DFT results

According to r2SCAN+rVV10, chalcopyrite CuBSe2 (space group I-42d, No. 122) has an E_f of -0.19 eV atom⁻¹.

At the r²SCAN level, LiGeBr3 (space group P1, No. 1) shows an E_f of -1.02 eV atom⁻¹.

According to LDA, Zr7Sn (space group I4/mmm) has an E_f of -0.17 eV atom⁻¹.

According to r2SCAN+rVV10, Hg4TaCl6 (space group C2/m, No. 12) has an E_f of -1.05 eV atom⁻¹.

According to r²SCAN, SnF2 (space group P4212) has an E_f of -2.33 eV atom⁻¹. Experiment gives SnF2 (C2/c) a formation enthalpy of -672.1 kJ/mol, or -2.322 eV per atom (at 298 K, by solution calorimetry).

At the r²SCAN level, LiMgNiBe3 (space group R3m, No. 160) shows an E_f of -0.07 eV atom⁻¹.

According to r2SCAN+rVV10, MgSeS (space group P213, No. 198) has an E_f of -1.06 eV atom⁻¹.

According to r2SCAN+rVV10, Nb6NiPd (space group Pm-3, No. 200) has an E_f of -0.11 eV atom⁻¹.

At the r²SCAN level, HfAl5 (space group P4/mmm) shows an E_f of -0.25 eV atom⁻¹.

At the r2SCAN+rVV10 level, ThOF (space group F-43m, No. 216) shows an E_f of -3.68 eV atom⁻¹.

According to r²SCAN, Tl3NbO4 (space group P63, No. 173) has an E_f of -1.73 eV atom⁻¹.

According to r²SCAN, ScAlCO (space group P63mc, No. 186) has an E_f of -1.92 eV atom⁻¹.

At the r2SCAN+rVV10 level, Zr6MnTe2 (space group P-62m, No. 189) shows an E_f of -0.57 eV atom⁻¹.

According to r²SCAN, Zr3NbBe3Si3 (space group Amm2, No. 38) has an E_f of -0.72 eV atom⁻¹.

At the r²SCAN level, PdH (space group P42/mmc) shows an E_f of -0.11 eV atom⁻¹.

At the r2SCAN+D4 level, ordered W0.25Mo0.75Se0.5S1.5 (space group P-6m2, No. 187) shows an E_f of -0.89 eV atom⁻¹.